{"compound": "orthorhombic Na₃Sr₂VO₆", "space_group": "Fddd, #70", "method": "PBE+U", "formation enthalpy [eV atom⁻¹]": -2.42}
{"compound": "orthorhombic Cd₂ZnSeTe₂", "space_group": "Imm2, #44", "method": "LDA", "formation enthalpy [eV atom⁻¹]": -0.42}
{"compound": "tetragonal MgScSe₂I", "space_group": "I4̄m2, #119", "system": "shear strain of +0.75% between the [001] and [100] directions", "method": "PBEsol+SOC", "theoretical bandgap [eV]": 1.62}
{"compound": "trigonal V₃S₄Se₂", "space_group": "P3̄m1, #164", "method": "LDA (VWN)", "remark": "doubtful", "density of states within about 0.2 eV of the Fermi energy [states/eV per atom]": 0.747}
{"compound": "monoclinic Ga₂AlBN₄", "space_group": "Pm, #6", "system": "ε_biax = -3% in the (001) plane, all other strains zero", "method": "PBEsol", "conduction-band effective mass [m0]": 0.37}
{"compound": "NiAl5", "space_group": "C2/m", "system": "+4.5% biaxial strain in the (001) plane", "method": "r2SCAN", "density of states within about 0.2 eV of the Fermi energy [states/eV per atom]": 0.405, "mean in-plane stress (negative in compression) [GPa]": 6.083}
{"compound": "rhombohedral ordered In₀.₅Ga₀.₅As", "space_group": "R3̄m, #166", "system": "in the InGaSb₂ lattice", "method": "RPBE", "remark": "doubtful", "avg. Fermi velocity v_F [10⁵ m/s]": 6.396}
{"compound": "orthorhombic PtSn₄", "space_group": "Ccce, #68", "method": "revTPSS", "V/N [Å^3/atom]": 23.3, "experimental value": "volume 23.39 Å³/atom (diffraction)"}
{"compound": "trigonal CuAuO₂", "space_group": "P3̄m1, #164", "method": "MACE-MPA-0 (machine-learned potential)", "lowest optical-branch frequency at the BZ center (negative for an imaginary mode) [cm-1]": -50.93}
{"compound": "monoclinic hafnium(IV) oxide", "method": "PBE", "remark": "doubtful", "V/N [Å^3/atom]": 11.8, "experimental value": "volume 11.53 Å³/atom (diffraction)"}
{"compound": "monoclinic ordered Sn₀.₅Si₀.₅O₂", "space_group": "P2₁/c, #14", "system": "pressurized to 2 GPa", "method": "HSE06@PBE", "theoretical bandgap [eV]": 4.07}
{"compound": "monoclinic zirconium disulphide (ZrS₂)", "space_group": "P2₁/c, #14", "system": "[001] axis strained uniaxially by +0.75%", "method": "PET-OMAD-S (machine-learned potential)", "V/N [Å^3/atom]": 19.9}
{"compound": "CrTaO4", "space_group": "Cmmm", "method": "RPBE", "density of states within about 0.2 eV of the Fermi energy [states/eV per atom]": 0.062, "spin polarisation in the vicinity of the Fermi level [%]": 99.99, "largest single-site spin moment (m_max) [μ_B]": 2.787}
{"compound": "hexagonal Ru₅Pt", "space_group": "P6̄m2, #187", "system": "-0.75% biaxial strain parallel to (0001)", "method": "r2SCAN", "theoretical bandgap [eV]": 0.00}
{"compound": "monoclinic SnZn₃O₄", "space_group": "C2/m, #12", "method": "B3LYP", "theoretical bandgap [eV]": 1.95}
{"compound": "tetragonal ordered Cd₀.₅Hg₀.₅Te", "space_group": "P4̄m2, #115", "system": "pressurized to 4 GPa", "method": "HSE06", "theoretical bandgap [eV]": 0.88}
{"compound": "rhombohedral ordered Sb₂Se₀.₅Te₂.₅", "space_group": "R3̄m, #166", "system": "-1.5% biaxial strain parallel to (001)", "method": "PBE+D3(BJ)", "strain energy [meV per atom]": 3.330, "mean in-plane stress (negative in compression) [GPa]": -1.175}
{"compound": "tetragonal Ba₂TiTaO₆", "space_group": "P4/mmm, #123", "system": "-2.25% biaxial strain parallel to (001)", "method": "rev-vdW-DF2", "density of states within about 0.2 eV of the Fermi energy [states/eV per atom]": 0.228}
{"compound": "Nb2Si3C4Ge", "space_group": "R3m", "method": "rev-vdW-DF2", "density ρ [g/cm³]": 4.976, "mean nearest-neighbour distance [Å]": 1.989, "unit-cell edge length a [Å]": 3.114, "c-axis lattice parameter [Å]": 46.59, "average distance from the Nb site to its first coordination shell [Å]": 2.095}
{"compound": "orthorhombic platinum monogermanide", "system": "[010] axis strained uniaxially by -1%", "method": "PBE", "first-shell Pt bond distance (max.) [Å]": 3.028, "average strain perpendicular to the loading direction [%]": 0.385}
{"compound": "hexagonal FeNiGe", "system": "+0.8% biaxial strain parallel to (112̄0)", "method": "MACE-MPA-0 (machine-learned potential)", "strain energy [meV per atom]": 1.068, "mean in-plane stress (negative in compression) [GPa]": 1.709}
{"compound": "hexagonal CdIn₂GeO₆", "space_group": "P6̄m2, #187", "system": "pressurized to 10 GPa", "method": "PBE", "unit-cell edge length a [Å]": 3.482, "c-axis lattice parameter [Å]": 12.07, "density ρ [g/cm³]": 6.692, "mean nearest-neighbour distance [Å]": 1.984, "smallest first-neighbour distance of germanium [Å]": 1.778, "first-shell Ge bond distance (max.) [Å]": 2.010}
{"compound": "monoclinic H₄MnO₂Cl₂", "space_group": "C2/m, #12", "method": "AM05", "V/N [Å^3/atom]": 13.2, "experimental value": "volume 13.22 Å³/atom (diffraction)"}
{"compound": "orthorhombic ordered WSi₀.₅Ge₁.₅", "space_group": "Amm2, #38", "method": "RPBE", "formation enthalpy [eV atom⁻¹]": 0.08}
{"compound": "cubic rubidium hexaiodopalladate(IV) (Rb₂PdI₆)", "space_group": "Fm3̄m, #225", "method": "HSE06+D3(BJ)", "theoretical bandgap [eV]": 0.36}
{"compound": "vanadium(IV) sulfide (VS₂)", "system": "two-dimensional (2D) nanosheet", "method": "PBEsol", "remark": "doubtful", "magnetic moment per atom [Bohr magnetons per atom]": 0.00}
{"compound": "wurtzite gallium monoarsenide", "method": "PBEsol", "θ_D from the mean sound velocity [K]": 331.6, "experimental value": "GaAs (zincblende, F-43m): Debye temperature 355 K"}
{"compound": "trigonal Cd₃S₂Te", "space_group": "P3m1, #156", "method": "vdW-DF", "V/N [Å^3/atom]": 31.3}
{"compound": "hexagonal cadmium monosulfide (CdS)", "space_group": "P6₃mc, #186", "system": "in the CdSe lattice", "method": "PBE", "mean nearest-neighbour distance [Å]": 2.683, "⟨d⟩ from the S site to its 4 NNs [Å]": 2.687}
{"compound": "monoclinic ordered CdSe₀.₂₅Te₀.₇₅", "space_group": "Cm, #8", "system": "+1.2% biaxial strain parallel to (100)", "method": "PW91", "hole effective mass (harmonic mean over directions) [m0]": 0.137, "strain energy [meV per atom]": 2.082, "mean in-plane stress (negative in compression) [GPa]": 0.777}
{"compound": "hexagonal ordered NiAs₀.₅Sb₀.₅", "space_group": "P6̄m2, #187", "system": "pressurized to 6 GPa", "method": "SevenNet-l3i5 (machine-learned potential)", "V/N [Å^3/atom]": 15.4}
{"compound": "tetragonal PbMgO₂", "space_group": "P4/nmm, #129", "method": "AM05", "remark": "doubtful", "hole effective mass (harmonic mean over directions) [m0]": 0.729}